Calculated properties

- VCrNi8 (space group P4/m, no. 83), +1.2% biaxial strain in the (001) plane: r2SCAN meta-GGA (remark: without LO-TO splitting) highest-frequency Γ mode without LO–TO splitting 278 cm-1
- Sr2YInAg2Se6 (space group Cm): HISS+SOC computed min. direct gap 1.597 eV
- Cl (space group P21/c, no. 14), at 4.5 GPa: HSE12s computed min. direct gap 3.685 eV
- RbPbSbBr6 (space group P312, no. 149): DFT (PBEsol) average ε∞ 3.837, static refractive index n(0) averaged over directions 1.959
- HfPdIn (space group P63/mmc, no. 194): r2SCAN meta-GGA ρλ along the c-axis 5.368 10⁻¹⁶ Ω m²
- LaCuSi (space group P63/mmc, no. 194), -4.5% uniaxial strain along [11-20]: HSE06 hybrid DFT volume per atom 21.2 Å³/atom; vs measured: unstrained LaCuSi (P63/mmc): volume = 21.41 Å³/atom (diffraction)
- ordered Mo0.5W0.5GeSi (space group Cmmm, no. 65): WC computed bandgap 0.00 eV
- ordered Hf0.5Zr0.5WV2Ge2 (space group I4mm, no. 107): HSE06 hybrid DFT min. optical phonon freq. at Γ (imag. as negative) 82.86 cm-1
- LaAlSb2S6 (space group R3m, no. 160): rVV10 volume per atom 24.7 Å³/atom
- Mn2FeCoNi8 (space group Fmmm, no. 69): r2SCAN+rVV10 (remark: not the ground state; doubtful: it includes the strain energy of another functional's geometry) alloy formation enthalpy from the Pmmm parent compounds MnCoNi4 and MnFeNi4 -4.108 meV/atom
- Rb2CdGeSe4 (space group I-42m, no. 121): HSE06+BSE binding energy Eb of the lowest-energy direct exciton 0.506 eV
- BeSe (space group P-3m1, no. 164): PET-MAD-S 1.6+D3(BJ) (machine-learned potential) formation energy from the elements -0.83 eV atom⁻¹